c-BP, (001) biaxial strain, ε∥ = +2.4%, ε⊥ = 0 by PBE0@PBE => theoretical lowest direct bandgap 4.637 eV; vs lab value: BP (F-43m): smallest direct gap 4.25 eV (film, photo- and electroreflectance)
cubic HfO2 by r²SCAN+rVV10 => effective mass of electrons 0.84 m₀
InC in Fm-3m by PET-OMAD-S (machine-learned potential) => bulk modulus K 153 GPa
Ce2ZrSe6 in P-3m1 by DFT (PBEsol) => ΔEf -1.41 eV/atom
rock-salt GaN in Fm-3m by PET-OMAD-S (machine-learned potential) => shear modulus (VRH average) 154.5 GPa, VRH Young's modulus 383.3 GPa, ΔE relative to the WZ phase 430.0 meV atom⁻¹, isotropic Poisson ratio (VRH) 0.241, polycrystalline P-wave velocity 7.826 km/s, aggregate shear-wave velocity VS 4.573 km/s; vs lab value: GaN (P63mc): shear modulus 123 GPa (isotropic average of measured elastic constants), Young's modulus 294 GPa, Poisson's ratio 0.18 (single crystal, 298 K), longitudinal speed of sound 7.799 km/s (single crystal, average of measured single-crystal elastic constants), transverse speed of sound 4.44 km/s (from the single-crystal elastic constants)
TlAlSb2 in P-4m2, cell parameters taken from InAlSb2 by MACE-MPA-0+D3(BJ) (machine-learned potential) => bulk modulus K 60 GPa
Ba2SnZrO6 in P4/mmm by DFT (PBEsol) => θD from the mean sound velocity 515.9 K
D88 Zr5Si3 by DFT (PBEsol) => DOS within ~0.4 eV of EF 0.514 states/eV per atom
Chevrel-phase Mo6SnS8, uniaxial strain ε = -1.6% along [0001] by DFT (PBEsol) => theoretical bandgap energy 0.00 eV; vs lab value: unstrained Mo6SnS8 (R-3): band gap 0 eV (a metal, no gap)
Nb2MoVO8 in Cmm2 by DFT (PBE) (remark: not the ground state; doubtful: the run may have ended in a false, metastable or unconverged electronic or spin state) => total magnetic moment per atom 0.01 μB/atom
Ru3O8 in Cmmm by WC => DOS within ~0.4 eV of EF 0.536 states/eV per atom
RuCo2NiSi8 in R3m by PET-OMat-S (machine-learned potential) => bulk modulus K 150 GPa
AgO4I in I-42m by HSE06+D3(BJ) => theoretical bandgap energy 1.65 eV; vs lab value: AgO4I (I41/a): optical gap 1.69 eV (powder, direct, UV-vis diffuse reflectance)
SrIn2Ag in P4/mmm by DFT (r2SCAN) (remark: doubtful: it includes the strain energy of another functional's geometry) => ΔEf -0.29 eV/atom
wurtzite InN by PW91 => V/N 16.1 Å^3/atom; vs lab value: volume 15.39 Å³/atom (diffraction)
PtRuNi2Si4 in Pm by DFT (r2SCAN) => V/N 13.2 Å^3/atom
Cu2CoSnTe4 in C2 by TPSS => DOS within ~0.4 eV of EF 0.356 states/eV per atom, max. atomic spin moment ms 2.015 μB
GeBiSbTe4 in R3m, -2% biaxial strain in the (0001) plane by hybrid DFT (HSE06) => theoretical lowest direct bandgap 0.450 eV; vs lab value: unstrained GeBiSbTe4 (trigonal, R-3m): band gap 0.2 eV
GaP in R-3m, +1% biaxial strain in the (11-20) plane by DFT (PBE) => theoretical bandgap energy 0.71 eV; vs lab value: unstrained GaP (F-43m): band gap 2.2 eV (surface-barrier photoresponse)
LaScO3 in C2/m by SCAN => theoretical bandgap energy 4.12 eV; vs lab value: LaScO3 (Pnma): band gap 6.0 eV (onset of optical conductivity)
ordered Ba0.5Sr0.5F2 in P4/mmm by DFT (PBEsol) (remark: doubtful: it includes the strain energy of another functional's geometry) => ΔEf -3.89 eV/atom
Mn2FePtNi12 in Pmmm, (010) plane strained biaxially by -2% by DFT (PBEsol) => lattice constant a 3.446 angstrom, b 7.227 angstrom, cell length c 6.941 angstrom, mass density 10.23 g/cm³, average nearest-neighbour interatomic distance 2.438 angstrom, shortest Fe nearest-neighbour distance 2.437 angstrom
Cu2PtWO6 in R-3 by PBE+U => theoretical lowest direct bandgap 0.439 eV
Sr2NiCoO6 in P4/mmm, (100) plane strained biaxially by -1.2% by DFT (PBE) => total magnetic moment per atom 0.39 μB/atom
CuSn5O6 in P4mm by rev-vdW-DF2 => V/N 17.1 Å^3/atom
half-Heusler LuNiBi in F-43m by SevenNet-l3i5 (machine-learned potential) (remark: without LO-TO splitting) => highest phonon wavenumber at q = 0 (without LO–TO splitting) 165 cm^-1
Nb2CN in P-3m1, P-3m1 order with 25% unlike pairs by PW91 => DOS within ~0.4 eV of EF 0.399 states/eV per atom
zincblende Si0.5Ge0.5 by GFN1-xTB (tight binding) => shear modulus (VRH average) 39.02 GPa, VRH Young's modulus 100.0 GPa, elastic stiffness constant C11 114.3 GPa, elastic stiffness constant C12 57.35 GPa, elastic stiffness constant C44 48.19 GPa
In4NSb3 in P-4m2 by SevenNet-l3i5 (machine-learned potential) => V/N 29.9 Å^3/atom
Li2Cr3BiO8 in R-3m by PBE+U => max. atomic spin moment ms 2.940 μB
Li2LaCd in Fm-3m by RPBE+D3 => DOS within ~0.2 eV of EF 1.169 states/eV per atom, average electron speed at the Fermi level 2.610 10⁵ m/s, shear modulus (VRH average) 11.95 GPa, VRH Young's modulus 31.52 GPa, elastic stiffness constant C11 40.72 GPa, elastic stiffness constant C12 23.08 GPa
ordered Ga0.6Al0.4As0.2Sb0.8 in Imm2, +4.5% shear, axes [100] and [001] by PBE0 (remark: doubtful: the step to a band edge, which was taken from another method's bands, may not hold here) => theoretical lowest direct bandgap 1.486 eV